{"compound": "KNbSe3", "space_group": "R3m, rhombohedral", "method": "DFT-PBE", "calculated E_g [eV]": 0.16}
{"compound": "C2GePb2", "space_group": "R3m, rhombohedral", "method": "vdW-DF", "calculated E_g [eV]": 0.00}
{"compound": "GeO6SiSn", "space_group": "P2, monoclinic", "method": "HSE06@PBE", "calculated E_g [eV]": 4.94}
{"compound": "CsGeI6Rb", "space_group": "F-43m, cubic", "system": "cell parameters taken from CsRbSnI6", "method": "DFT (r2SCAN)", "calculated E_g [eV]": 0.00}
{"compound": "S4SnZr", "system": "2D sheet", "method": "hybrid DFT (HSE06)", "calculated E_g [eV]": 1.09}
{"compound": "GaAlN2", "space_group": "Cm", "method": "SCAN", "calculated E_g [eV]": 3.39}
{"compound": "ordered GeSe0.75S0.25", "space_group": "P-1, triclinic", "method": "PBE0@PBE", "calculated E_g [eV]": 1.93, "experimental value": "GeSe0.75S0.25 (alloy, Pnma): band gap = 1.27 eV (nanostructure, diffuse reflectance)"}
{"compound": "ordered NiGe0.5Si0.5", "space_group": "Pmc21, orthorhombic", "system": "(010) plane strained biaxially by -0.5%", "method": "DFT-PBE", "calculated E_g [eV]": 0.00}
{"compound": "As4Si3", "space_group": "P31c, trigonal", "system": "-3.6% biaxial (0001) strain at constant perpendicular cell length", "method": "HSE03", "remark": "doubtful: the step to a band edge, which was taken from another method's bands, may not hold here", "calculated E_g [eV]": 0.29}
{"compound": "ordered Cd2MnSe1.5Te1.5", "space_group": "Pm, monoclinic", "system": "(001) plane strained biaxially by -1.2%", "method": "hybrid DFT (HSE06)", "calculated E_g [eV]": 1.26}
{"compound": "ordered MgSn0.5Si0.5O3", "space_group": "R3, rhombohedral", "system": "-1.5% [0001] uniaxial strain", "method": "DFT (LDA)", "calculated E_g [eV]": 3.44}
{"compound": "ordered Sn1.5Ge0.5C", "space_group": "P63mc, hexagonal", "system": "(11-20) plane strained biaxially by -1.5%", "method": "RPBE", "calculated E_g [eV]": 0.00}
{"compound": "C3Ge3Si5Zr", "space_group": "P3m1, trigonal", "method": "DFT (LDA)", "calculated E_g [eV]": 0.00}
{"compound": "ordered Mg0.5Zn0.5SiN2", "space_group": "P21, monoclinic", "method": "HSE06@PBE", "calculated E_g [eV]": 4.93}
{"compound": "Mo2ReTe8W", "space_group": "Pmm2, orthorhombic", "method": "rev-vdW-DF2", "calculated E_g [eV]": 0.00}
{"compound": "Br2CsHPb", "space_group": "P4/mmm, tetragonal", "method": "PBE0", "calculated E_g [eV]": 1.19}